Task: estimate the Tersoff (force field) result for wurtzite Si<sub>0.5</sub>Ge<sub>0.5</sub> (remark: without LO-TO splitting).
Answer: highest phonon wavenumber at q = 0 (without LO–TO splitting) 447 cm-1
When Si0.5Ge0.5 (diamond-type random alloy, Fd-3m) is measured, the highest zone-centre phonon is 490 cm⁻¹ (film, 300 K, Raman scattering).

Q: What does LDA give for LaBiO<sub>3</sub> (No. 161) (+2% axial strain along [0001] at fixed cross-section)?
A: The calculated smallest valence-to-conduction band gap at the same k-point is 3.207 eV.

Task: estimate the MACE-MPA-0 (machine-learned potential) result for Sr<sub>2</sub>ZrTiO<sub>6</sub> (No. 87) (+1.5% equibiaxial strain in (001)).
Answer: average volume per atom 13.6 Å³/atom

Task: estimate the r2SCAN result for δ-MgB<sub>2</sub>H<sub>8</sub> (+0.5% equibiaxial strain in (100)).
Answer: cell length c 5.610 Å, density ρ 0.959 g/cm³, ⟨d<sub>NN</sub>⟩ 1.289 Å, smallest first-neighbour distance of boron 1.206 Å, maximum distance from B to its first-shell neighbors 1.221 Å and strain component in the direction normal to (100) -0.471 %
In the lab, unstrained MgB2H8 (δ, P42nm) shows a = 5.436, c = 6.147 Å and a density of 0.987 g/cm³.

Q: What does PET-MAD-S 1.6 (machine-learned potential) give for Li<sub>3</sub>AuF<sub>4</sub> (No. 139)?
A: The average volume per atom is 11.5 Å³/atom.

Task: estimate the PET-MAD-S 1.6+D3(BJ) (machine-learned potential) result for NaCuSe (No. 129) (+2.4% equibiaxial strain in (110)).
Answer: average volume per atom 18.5 Å³/atom
As measured, unstrained NaCuSe (P4/nmm) has a volume of 19.11 Å³/atom (diffraction).

Task: estimate the GLLB-SC result for Cu<sub>2</sub>InAlSe<sub>4</sub> (No. 164).
Answer: hole conductivity effective mass (directional harmonic mean) 0.624 m₀

Task: estimate the r2SCAN result for VWN<sub>2</sub> (No. 31) (+1.5% equibiaxial strain in (001)).
Answer: calculated bandgap 0.00 eV

Q: What does PBE give for CaFeOS (No. 36) ((001) plane strained biaxially by -1.5%, remaining dimensions unchanged)?
A: The magnetic moment is 0.00 μ_B/atom.

Task: estimate the revPBE result for WReO<sub>6</sub> (No. 123).
Answer: average volume per atom 13.9 Å³/atom

Q: What does PBE give for CdCr<sub>2</sub>S<sub>4</sub> thiospinel ((001) plane strained biaxially by +2.25%, remaining dimensions unchanged) (remark: without LO-TO splitting)?
A: The highest phonon wavenumber at q = 0 (without LO–TO splitting) is 344 cm-1.
Experiment gives unstrained CdCr2S4 (cubic spinel, Fd-3m) a highest zone-centre phonon of 396 cm⁻¹ (single crystal, Raman scattering).

Q: What does PBE give for Pt<sub>6</sub>CuAl (No. 123)?
A: The calculated bandgap is 0.00 eV.

Task: estimate the r2SCAN result for AlBN2 (Pmm2) (at 4.5 GPa).
Answer: CBM effective mass 0.65 m₀

Q: What does LDA give for D019 Ti<sub>3</sub>In (No. 194) (remark: doubtful)?
A: The DOS near E<sub>F</sub> (about ±0.2 eV) is 0.888 states/eV per atom.

Q: What does LDA give for ScBiAl2O6 (P4/mmm)?
A: The wavenumber of the lowest-lying optical phonon at the Brillouin zone centre (negative if imaginary) is -258.2 cm-1.

Task: estimate the PBEsol result for AgInCuSn (No. 6) (at 3 GPa).
Answer: average volume per atom 18.8 Å³/atom